DFT results

crystal & space group & system & method & remark & result & experiment \\
\hline
SrCaZrPbO6 & R3 & -0.8% uniaxial strain along [1-100] & r2SCAN+rVV10 & - & calculated minimum direct band gap 3.143 eV & - \\
Ti2MnVPt4 & Cmmm, no. 65 & - & MS-B86bl & doubtful: it includes the strain energy of another functional's geometry & heat of formation -0.84 eV atom⁻¹ & - \\
HfPdZn4 & P6/mmm, no. 191 & - & DFT (PBEsol) & without LO-TO splitting & highest optical phonon frequency at Γ 234 cm^-1 & - \\
Au2AsPO8 & C2, no. 5 & - & DD-r2SCANH & - & calculated minimum direct band gap 4.670 eV & - \\
ordered Si0.5Ge0.125Sn0.375 & Cmm2, no. 35 & (001) in-plane biaxial strain of +4.5%, no out-of-plane cell relaxation & DFT (PBEsol) & - & lowest zone-center optical phonon frequency (negative if imaginary) 61.26 cm^-1 & - \\
r-boron nitride & - & +1.5% (0001) biaxial strain & DD-RSH-CAM & - & calculated minimum direct band gap 7.152 eV & BN (hexagonal (layered), P63/mmc): smallest direct gap = 6.42 eV (film, 300 K, photocurrent excitation spectroscopy) \\
Sr2FeO2F2 & I4/mmm, no. 139 & -3.6% [110] uniaxial strain, lateral dimensions fixed & PET-OMat-S (machine-learned potential) & - & strain energy 11.91 meV/atom; uniaxial stress (+ tensile, − compressive) -7.054 GPa & - \\
Cu3Sc3SiSe8 & P-4, no. 81 & -1.2% (001) biaxial strain & r2SCANh & - & calculated E_gap 2.11 eV & - \\
AuAsTe4 & C2/m, no. 12 & 1.5 GPa & hybrid DFT (HSE06) & - & density of states within about 0.2 eV of the Fermi energy 0.453 states/eV per atom & - \\
WRh2Al & P4/mmm, no. 123 & - & DFT (r2SCAN) & - & heat of formation -0.64 eV atom⁻¹ & - \\
CaPt2BP & I4mm, no. 107 & - & PET-OMat-S (machine-learned potential) & without LO-TO splitting & highest optical phonon frequency at Γ 519 cm^-1 & - \\
MgMo2O4 & Fd-3m & at 12 GPa & PBEsol+DMFT & - & calculated E_gap 0.00 eV & - \\
InAl4As4Bi & R3m, no. 160 & - & DFT (r2SCAN) & - & calculated E_gap 0.32 eV & - \\
AcSCl & F-43m, no. 216 & - & hybrid DFT (HSE06) & - & calculated E_gap 4.75 eV & - \\
V2AlC (vanadium aluminum carbide) & R3m, no. 160 & - & DFT (PBEsol) & - & density of states within about 0.2 eV of the Fermi energy 0.528 states/eV per atom; Fermi-surface average of v_F 3.228 10⁵ m/s; G_Hill 138.1 GPa; Young's modulus (Voigt–Reuss–Hill average) 330.3 GPa; isotropically averaged Drude plasma energy 4.050 eV; in-plane Drude plasma frequency 4.712 eV & V2AlC (P63/mmc): shear modulus = 116 GPa (polycrystal, ultrasonic speeds of sound), Young's modulus = 277 GPa (polycrystal, ultrasonic speeds of sound) \\
CsVOBr3Cl & P1, no. 1 & in the RbVOBr3Cl lattice & hybrid DFT (HSE06) & - & calculated minimum direct band gap 2.162 eV & - \\
CaCu2AlS4 & I-42m & - & HSEsol+SOC & - & calculated E_gap 0.00 eV & - \\
Mg3Cu4Al & P4/mmm, no. 123 & - & PET-OMat-S (machine-learned potential) & - & heat of formation -0.14 eV atom⁻¹ & - \\
AgCuAl2 & I-4m2, no. 119 & - & DFT (r2SCAN) & without LO-TO splitting & highest optical phonon frequency at Γ 322 cm^-1 & - \\
NaLiMgS2 & P3m1, no. 156 & - & ωB97X & - & calculated E_gap 8.86 eV & - \\
Mo (molybdenum) & Im-3m, no. 229 & ε_[001] = -3%, uniaxial & HSE12s & - & calculated E_gap 0.00 eV & unstrained Mo (Im-3m): band gap = 0 eV (a metal, no gap) \\
La2YFe2RuSi6 & C2/m, no. 12 & - & PET-OMat-S (machine-learned potential) & - & bulk modulus B 111 GPa & - \\
MgCu2B2 & I4/mmm, no. 139 & - & hybrid DFT (HSE06) & - & density of states within about 0.2 eV of the Fermi energy 0.207 states/eV per atom & - \\
AgZr6Al & P4/mmm, no. 123 & - & DFT (PBEsol) & - & bulk modulus B 107 GPa & - \\
MnNi5 & Cmmm, no. 65 & sheared by +3.38% between the [100] and [010] axes & DFT (PBEsol) & - & density of states within about 0.2 eV of the Fermi energy 1.172 states/eV per atom; spin polarization near the Fermi level -18.83 %; maximum site-projected spin moment 3.030 μ_B; strain energy 5.615 meV/atom; shear stress 4.992 GPa & - \\
RbMg3ZnPAs2 & Pmm2, no. 25 & - & mBEEF & - & heat of formation -0.67 eV atom⁻¹ & - \\
ZrFe4Au & F-43m & - & BEEF-vdW & - & density of states within about 0.2 eV of the Fermi energy 0.899 states/eV per atom; spin polarization near the Fermi level -56.59 %; maximum site-projected spin moment 2.300 μ_B & - \\
A15 Ti3Pt & - & - & DFT (r2SCAN) & - & length of lattice vector a 5.022 Å; density ρ 8.880 g cm⁻³; average nearest-neighbor distance ⟨d_NN⟩ 2.585 Å; minimum first-shell distance around Ti 2.511 Å; distance from titanium to the furthest atom in its first coordination sphere 3.075 Å & a = 5.033 Å (A15) \\
CdZn4O2Te3 & R3m, no. 160 & - & hybrid DFT (HSE06) & - & heat of formation -0.63 eV atom⁻¹ & - \\
MnFe2Co3 & P4/mmm, no. 123 & - & MACE-MPA-0 (machine-learned potential) & - & G_Hill 101.6 GPa; Young's modulus (Voigt–Reuss–Hill average) 261.3 GPa; elastic constant C11 292.4 GPa; elastic constant C12 156.7 GPa; elastic constant C13 162.8 GPa; elastic constant C33 279.6 GPa & - \\
InGa2B2As5 & R3m, no. 160 & in the InGa2B2P5 lattice & r2SCAN+D3(BJ) & - & density of states within about 0.2 eV of the Fermi energy 0.068 states/eV per atom & - \\
RbSbO2 & C2/c, no. 15 & - & MS0 & - & cell volume per atom 21.7 Å³ per atom & - \\